| Compound | Space group | Case | lab value | Theory | Result |
|---|---|---|---|---|---|
| wurtzite cobaltous oxide | P6₃mc, no. 186 | - | CoO (NaCl type, Fm-3m): ordered moment = 3.8 μB (for Co, extrapolated to 0 K) | r2SCAN+U | maximum local magnetic moment 2.46 μB; magnetic polarization J 0.00 T; FM stabilisation energy against the most favourable competing order -56 meV per magnetic atom |
| IrS₄ | C2/m, no. 12 | - | - | r²SCAN | density 5.39 g cm⁻³; E_hull (compound itself excluded from the hull) 96 meV atom⁻¹; crystal binding energy relative to isolated atoms 3.99 eV per atom |
| Mg(OTf)2 | R3̄, no. 148 | - | - | the RPA on parting layers (on PBEsol's orbitals, with r2SCAN+rVV10's spacing and relaxation) | E_exf (RPA) 4.0 meV/Å² |
| chalcopyrite AgInS2 | I-42d | - | volume = 24.16 Å³/atom (diffraction) | r2SCAN+rVV10 | average volume per atom 24.2 Å^3/atom |
| AgHg₂AlS₄ | I4̄2m, no. 121 | Cu replacing Hg (Cu_Hg) | - | r2SCAN, against HSE06's band edges | donor transition level below the conduction band minimum 1.53 eV; acceptor level position above Ev 0.82 eV; ionization energy of the deepest defect level, measured from the nearer band edge 0.74 eV |
| Ca₇W₄O₁₉ | C2/m, no. 12 | - | - | r²SCAN | average volume per atom 12.1 Å^3/atom |
| Ag₁₆Cd₇Ge₈TaTe₈Se₂₄ | Cm, no. 8 | - | - | r2SCAN+rVV10 | density 5.88 g cm⁻³; E_hull (compound itself excluded from the hull) 80 meV atom⁻¹; crystal binding energy relative to isolated atoms 3.16 eV per atom; electronic DOS g(EF) 0.13 per eV per atom |
| barium metaantimonate | P3̄1m, no. 162 | - | - | G0W0 from r2SCAN | computed Eg^G₀W₀ 5.65 eV |